Computed values

formula	space group	case	theory	remark	result	measured
FeAlO<sub>4</sub>	P2<sub>1</sub>/c, #14	-	DFT-HSE06	-	calculated band gap 1.07 eV	-
In<sub>6</sub>Se<sub>7</sub>	P2<sub>1</sub>/m, #11	-	DFT-HSE06	-	calculated lowest direct bandgap 0.31 eV	smallest direct gap = 0.81 eV (20 K, microthermoreflectance)
ordered Ga<sub>0.5</sub>Al<sub>0.5</sub>Sb	P-4m2, #115	-	DFT-HSE06	-	net magnetic moment μ 0.00 μB per atom	-
(131) Fe<sub>5</sub>Pt surface	Cmmm, #65	slab: large	DFT-r2SCAN	-	oxygen adsorption energy calculated with the r²SCAN functional -1.188 eV	-
β-AgVO<sub>3</sub>	Cm, #8	-	DFT-r2SCAN	-	density ρ 5.51 g/cm³; formation energy ΔE<sub>cp</sub> relative to the most competing phases -11 meV atom⁻¹; atomisation energy per atom 5.07 eV per atom	AgVO3 (orthorhombic): density = 5200 kg/m³
(001) Li<sub>2</sub>Sr<sub>2</sub>Nb<sub>3</sub>O<sub>10</sub> surface	I4/mmm, #139	-	r2SCAN+rVV10	-	surface energy per unit area 0.99 J/m^2	-
V<sub>12</sub>O<sub>29</sub>	C2/m, #12	-	r2SCAN+U	-	heat of formation -2.29 eV per atom	-
ordered In<sub>0.875</sub>Al<sub>0.125</sub>Sb	F-43m, #216	-	r2SCAN+rVV10	-	elongation of the equilibrium crystal shape 1; flatness of the crystal's equilibrium form 1; relative area of the most exposed facet family in the Wulff construction 84 %; surface energy weighted by Wulff facet area fractions 0.587 J/m^2; energy of formation for a particle 5 nanometres in size -0.041 eV per atom; sphericity Ψ of the equilibrium particle shape 0.94	-
Y6In2N	Fm-3m	-	DFT-r2SCAN	the magnetic order is undecided	net magnetic moment μ 0.07 μB per atom	-
SrAuAl<sub>4</sub>Ge<sub>2</sub>	P4/mmm, #123	-	DFT-r2SCAN	-	density ρ 5.33 g/cm³; formation energy ΔE<sub>cp</sub> relative to the most competing phases 52 meV atom⁻¹; atomisation energy per atom 3.86 eV per atom; density of states at the Fermi level 0.18 per eV per atom	-
LaPt2Al3	P6/mmm	-	DFT-r2SCAN	-	rigidity modulus 59 GPa; Young's modulus 154 GPa	-
(3-2-12) Rh<sub>3</sub>AsSe<sub>7</sub> surface	R3, #146	-	r2SCAN+rVV10	may be polar	surface energy per unit area 1.16 J/m^2	-
Ba<sub>3</sub>ZnO<sub>4</sub>	R-3c, #167	-	HSE06 with spin-orbit coupling where it matters, at 300 K	-	density of states effective mass for electrons m<sub>de</sub> with the HSE06 hybrid functional 1.63 m_0	-
melilite-type Ho<sub>2</sub>Be<sub>2</sub>SiO<sub>7</sub>	-	-	DFT-r2SCAN	-	heat of formation -3.48 eV per atom	-
(121) perovskite HoScO<sub>3</sub> surface	-	-	band alignment in G0W0 (on r2SCAN's bands)	4f levels left out	G0W0 ionization potential 7.99 eV; depth of the G0W0 quasiparticle conduction band edge below the vacuum level 0.75 eV; hole barrier height Φ<sub>h</sub> from rutile-phase TiO<sub>2</sub> (G0W0) -0.18 eV; lower of the G0W0 electron and hole injection barriers from rutile TiO<sub>2</sub> -0.18 eV; electron barrier height Φ<sub>e</sub> from rutile-phase TiO<sub>2</sub> for the most stable surface in G0W0 4.03 eV	-
Ca24Hf3NbO32	P4/mmm	-	DFT-r2SCAN	-	density ρ 4.05 g/cm³; formation energy ΔE<sub>cp</sub> relative to the most competing phases 22 meV atom⁻¹; atomisation energy per atom 6.07 eV per atom	-
Ra<sub>3</sub>Ru<sub>2</sub>O<sub>7</sub>	I4/mmm, #139	-	DFT-r2SCAN	-	bulk modulus K 118 GPa	-
ordered Cd<sub>0.8</sub>Zn<sub>0.2</sub>S	Cmc2<sub>1</sub>, #36	-	DFT-r2SCAN	-	density ρ 4.66 g/cm³; formation energy ΔE<sub>cp</sub> relative to the most competing phases 5 meV atom⁻¹; atomisation energy per atom 2.89 eV per atom	-
Fe<sub>6</sub>Ga<sub>2</sub>Al	C2/m, #12	point defect V<sub>Fe</sub><sup>0</sup>	DFT-r2SCAN	-	vacancy-induced change in total magnetic moment -2.95 μB	-
Ho<sub>4</sub>OsTe	P2<sub>1</sub>/m, #11	-	r2SCAN+rVV10	-	rigidity modulus 29 GPa; Young's modulus 76 GPa	-
(001) Cu<sub>3</sub>Se<sub>2</sub> surface	P-42<sub>1</sub>m, #113	-	RPBE	on (001), next to Cu and Se	activation barrier E<sub>a</sub> for dissociating gaseous O<sub>2</sub> on the surface, calculated with the RPBE functional 1.08 eV; dissociative chemisorption energy of O<sub>2</sub> with fragments on neighbouring sites at the RPBE level 0.17 eV	-
AgUF<sub>6</sub>	P4<sub>2</sub>/mcm, #132	-	r2SCAN+rVV10	the magnetic order is undecided	maximum on-site magnetic moment 0.89 μB; magnetization 0.00 T; lowest energy among non-FM spin configurations, referenced to FM 0.0 meV per magnetic atom	-
Ca8Sn15GeO40	Cm	-	DFT-HSE06	-	V/N 14.0 Å³ per atom	-
NaTbSe2	R-3m	-	DFT-r2SCAN	-	energy separation to the next conduction band at the CBM 3.00 eV; minimum VB1–VB2 splitting over states near the VBM 0.00 eV; smallest principal effective mass of holes 0.57 m_0; highest hole effective mass in any crystal direction 2.83 m_0; magnitude of the exchange splitting of the valence band edge 0.00 eV; separation ΔE between the top valence band and the next lower band at the hole band edge 0.00 eV	-
(110) B2 FeCo surface	-	slab: large	RPBE	-	S adsorption energy (RPBE) -1.97 eV	-
BaTa<sub>2</sub>O<sub>6</sub>	Pmma, #51	-	DFT-HSE06	-	calculated lowest direct bandgap 4.68 eV; density ρ 7.78 g/cm³; formation energy ΔE<sub>cp</sub> relative to the most competing phases 30 meV atom⁻¹	BaTa2O6 (hexagonal, P6/mmm): density = 7.65 g/cm³ (experimental density); BaTa2O6 (tetragonal, P4/mbm): band gap = 3.8 eV
Sr<sub>2</sub>TaO<sub>3</sub>N	Immm, #71	-	DFT-r2SCAN	-	V/N 14.7 Å³ per atom	-
Th3Ni	Cmcm	-	r2SCAN+rVV10	-	rigidity modulus 36 GPa; Young's modulus 92 GPa	-
NbSe	P-6m2	(21-30) surface	r2SCAN+rVV10	-	surface energy per unit area 0.76 J/m^2	-
CsScP<sub>2</sub>S<sub>7</sub>	C2, #5	temperature: 300, carriers: electrons, doping: 19	DFT-r2SCAN	-	electron drift mobility along the second-best axis at T = 300 K from AMSET 6 cm²/Vs; polar optical phonon (POP) fraction of intrinsic electron scattering at 300 K 97 %; electron POP scattering rate at 300 K (undoped crystal) 402.9 per ps; AMSET carrier mobility at an n-type doping level of 10¹⁹ cm⁻³ and T = 300 K 10 cm²/Vs; σ (AMSET, n<sub>e</sub> = 10¹⁹ cm⁻³, T = 300 K) 16 S/cm; n-type PF_max at 300 K (AMSET, best axis) 11.9 μW/(cm K²)	-
(001) HfGe<sub>2</sub>F<sub>8</sub> surface	C2/m, #12	-	r2SCAN+rVV10	-	surface energy per unit area 0.12 J/m^2	-
(201) BaAs<sub>3</sub> surface	C2/m, #12	-	r2SCAN+rVV10	-	surface energy per unit area 0.65 J/m^2	-